Simulation summary

1. hcp copper: EAM (force field) volume 12 Å³ per atom [expt.: Cu (Fm-3m): volume = 11.81 Å³/atom (diffraction)]
2. TiW3 (space group C2/m), +2% uniaxial strain along [010]: r2SCAN volume 16 Å³ per atom
3. Al₅P₃N₂ (space group R3m, No. 160): PBE volume 16 Å³ per atom
4. Mo₂CoNiP₂ (space group P-62m, No. 189): SevenNet-l3i5 (machine-learned potential) volume 12 Å³ per atom
5. zinc-blende AlAs (space group F-43m): PET-OMAD-S+D3(BJ) (machine-learned potential) volume 22 Å³ per atom [expt.: volume = 22.67 Å³/atom (diffraction)]
6. GaAlO₃ (space group Cm, No. 8): PET-OMat-S (machine-learned potential) volume 10 Å³ per atom
7. CaSc₂ZrO₆ (space group P2₁/c, No. 14): MACE-MPA-0 (machine-learned potential) volume 13 Å³ per atom
8. silicon dioxide (space group Pna2₁, No. 33), -1.5% uniaxial strain along [001]: Tersoff (force field) volume 16 Å³ per atom [expt.: unstrained SiO2 (P3121): volume = 12.58 Å³/atom (diffraction)]
9. B2 ScPt (space group Pm-3m): r2SCAN volume 18 Å³ per atom [expt.: volume = 17.45 Å³/atom (diffraction)]
10. WMoS4 (space group P-3m1): PBE+D3(BJ) volume 17 Å³ per atom
11. BaHfTi₂O₇ (space group Imma, No. 74), at 12 GPa: PBEsol volume 11 Å³ per atom
12. BaSrZr₂O₆ (space group Amm2, No. 38), +2% biaxial strain in the (001) plane: MACE-MPA-0 (machine-learned potential) volume 15 Å³ per atom